Simulation summary

Cd3Be2Se4Te in R3m; DFT-PBEsol; Voigt–Reuss–Hill shear modulus 18.42 GPa; modulus of elasticity (Hill average) 49.59 GPa; elastic tensor component C11 71.87 GPa; elastic tensor component C12 37.40 GPa; elastic tensor component C13 40.20 GPa; elastic tensor component C33 117.9 GPa
intermetallic Mo2IrPt5 in Amm2, -2% biaxial strain in the (001) plane; DFT (r2SCAN); volume per atom 15 Å3/atom
Y2PtZn in P4/mmm; AM05; enthalpy of formation -0.8 eV atom⁻¹
GdZnAsO in P4/nmm; DFT (LDA); maximum local spin moment 6.856 μ_B
monoclinic aluminum niobate, +4.5% shear strain between [100] and [010]; hybrid DFT (HSE06); calculated Eg (direct) 5.447 eV; hole conductivity effective mass (directional harmonic mean) 2.826 mₑ; strain-induced change in total energy 4.891 meV atom⁻¹; τ 2.992 GPa
intermetallic FeCo2Ga in Fm-3m; HISS (remark: doubtful); volume per atom 12 Å3/atom; vs expt.: volume 11.80 Å³/atom (diffraction)
Fe5GaZn2 in P4/mmm; DFT-PBEsol; enthalpy of formation 0.0 eV atom⁻¹
intermetallic LaAu2Li2 in I4/mmm; hybrid DFT (HSE06); mean density of states in a window of roughly ±0.2 eV centred on EF 0.438 states/eV per atom
NbSe2Cl2, sheet, -2% uniaxial strain in its plane, at right angles to a shortest lattice vector; DFT (LDA); electron effective mass 1.15 mₑ
indium gallium aluminum antimonide (In2GaAlSb4) in R3m; LAK; calculated Eg (direct) 0.211 eV
Mn4Co3Fe in P4/mmm; MEAM (force field) (remark: without LO-TO splitting); maximum zone-center phonon frequency (no LO-TO splitting) 247 cm^-1
Hf2NbVO8F2 in Cm, at 4 GPa; hybrid DFT (HSE06); calculated VBM–CBM gap 4.6 eV
VCrGaC in P3m1, P3m1 order with 17% unlike pairs; DFT-PBEsol; volume per atom 11 Å3/atom
rubidium chromium selenide (RbCrSe2) in R-3m; PET-OMat-S (machine-learned potential); enthalpy of formation -0.8 eV atom⁻¹
KNaSr2Cl6 in R3; mBJ; electron effective mass 2.03 mₑ
KNbO3 (potassium niobate) in Pm-3m, +3% uniaxial strain along [001]; WC; optical transition energy (median) 4.824 eV